Crystal  Space group  System  Method  Remark  Result  expt.
zinc-blende ZnS  -  ε_biax = -1% in the (001) plane  PBEsol  -  density 4.249 g/cm³; mean distance to the nearest neighbour 2.313 Å; shortest distance from Zn to its first shell of neighbours 2.313 Å; longest distance from Zn to its first shell of neighbours 2.313 Å; strain normal to the (001) plane 1.208 %  unstrained ZnS (sphalerite, F-43m): density = 4.04 g/cm³ (CVD material)
rhombohedral O8 Si3 Ti1  R3m  -1.5% [1-100] uniaxial strain  PET-OMat-S (machine-learned potential)  -  energy relative to the unstrained cell -8.913 meV/atom; uniaxial stress, positive in tension 0.630 GPa  -
Ga2PSb  R3m  -1% biaxial strain in the (0001) plane  PET-MAD-S 1.6 (machine-learned potential)  -  volume 24.1 Å³ per atom  -
K2SrH2Br2  P4/mmm  -  HSE03  -  theoretical band gap 3.79 eV  -
monoclinic Co1 Ni2 Pt1 Si4  Pm  -  TPSS  -  density of states within about 0.2 eV of the Fermi level 0.269 states/eV per atom  -
Ti2TaVC4  C2/m  -4.5% biaxial strain in the (001) plane, other dimensions held  PBEsol  -  theoretical band gap 0.00 eV  -
trigonal Al4 As1 Ga2 P1 Sb4  P3m1  ε_biax = -2.4% in the (0001) plane  PBEsol  doubtful: it includes the strain energy of another functional's geometry  energy relative to the unstrained cell -0.280 meV/atom  -
rhombohedral Cd5 Se1 Te4  R3m  -  r²SCAN+rVV10  doubtful: it includes the strain energy of another functional's geometry  formation energy -0.54 eV per atom  -
CaOsO2Te  P4/mmm  -  RPBE  doubtful: it includes the strain energy of another functional's geometry  formation energy -0.70 eV per atom  -
rhombohedral LaAlO₃  -  -  PBEsol  -  volume 10.8 Å³ per atom  volume = 11.05 Å³/atom (diffraction)
trigonal In3 Ni2  P-3m1  -  PBE  -  density of states within about 0.2 eV of the Fermi level 0.324 states/eV per atom  -
tetragonal O2 V1  I4/m  at 10 GPa  LDA  -  net magnetic moment 0.33 μB per atom  -
rhombohedral Al1 Ga1 P2  R3m  -  PBEsol+D3(BJ)  -  volume 20.1 Å³ per atom  -
Fe2RhCoAl4  P4/mmm  -  SevenNet-l3i5 (machine-learned potential)  -  elastic constant C44 120.2 GPa  -
wurtzite LiCl  -  -  HSE06  -  theoretical smallest direct gap 7.126 eV  LiCl (Fm-3m): band gap = 9.4 eV
Li13Ge5  P-3m1  on the lattice of Li13Sn5  r2SCAN  -  mean distance to the nearest neighbour 2.717 Å; mean distance from the Ge site to its first shell of neighbours 3.034 Å  -
PbSnBi2  P3m1  +1.5% biaxial strain in the (0001) plane, other dimensions held  MS2  doubtful  mean Fermi velocity 5.676 10⁵ m/s  -
tetragonal B2 Fe4 Mn1 P1  I4/mcm  ε_biax = -3% in the (100) plane  CHGNet 0.3.0 (machine-learned potential)  -  energy relative to the unstrained cell 7.134 meV/atom; mean in-plane stress, positive in tension -3.845 GPa  -
tetragonal Cd1 Mg1 O3 Sn1  P4mm  -  HSE06@PBE  -  theoretical band gap 1.35 eV  -
tetragonal Hf1 O8 Si2 Ti1  I-4m2  -  LAK  -  volume 10.3 Å³ per atom  -
Ge2ZrHfO6  Pmm2  -  PBEsol  -  volume 13.7 Å³ per atom  -
tetragonal Cu1 Ir2  I4/mmm  same cell size and shape as Co₂Cu  PBEsol  -  mean distance to the nearest neighbour 2.327 Å; mean distance from the Ir site to its 6 nearest neighbours 2.384 Å  -
rhombohedral Ga3 O6 Sc1  R-3  ordered R-3 structure with 29% unlike-atom pairs  r2SCAN  -  density 5.733 g/cm³; mean distance to the nearest neighbour 1.941 Å; lattice constant a 5.072 Å; lattice constant c 27.31 Å  -
InGaAlN3  Cc  -  PBEsol  -  theoretical band gap 1.66 eV  -
monoclinic Ge2 Pt5 Si3  C2/m  -  PBEsol  -  lowest optical phonon at the zone centre (negative if imaginary) -59.42 cm⁻¹  -
monoclinic Al2 Ga1 N3  Cm  -1.2% [100] uniaxial strain  GLLB-SC  -  hole mass (harmonic mean over directions) 0.676 m_e  -
TaW3S2Se6  Pm  +1.5% uniaxial strain along [001]  GFN1-xTB (tight binding)  -  volume 18.3 Å³ per atom  -
monoclinic Cd5 Pb3 Te8  Cm  same cell size and shape as Cd₅Hg₃Te₈  PBE  -  theoretical smallest direct gap 0.990 eV  -
rhombohedral Ge1 Ru4 Si3  R3  ε_biax = -1% in the (0001) plane  PBEsol  -  energy relative to the unstrained cell 3.704 meV/atom; mean in-plane stress, positive in tension -4.597 GPa  -
tetragonal Li4 O4 Re1  I4/m  -  CHGNet 0.3.0 (machine-learned potential)  doubtful: it relaxed to a cell whose proportions differ from the given one's by over 8%  elastic constant C44 14.10 GPa; Poisson's ratio (Hill average) 0.358  -
monoclinic Hf1 O8 Ti1 V2  P2  at 4.5 GPa  r2SCAN  -  net magnetic moment 0.17 μB per atom  -
AlVS4  Cmmm  -  PBEsol  -  formation energy -0.75 eV per atom  -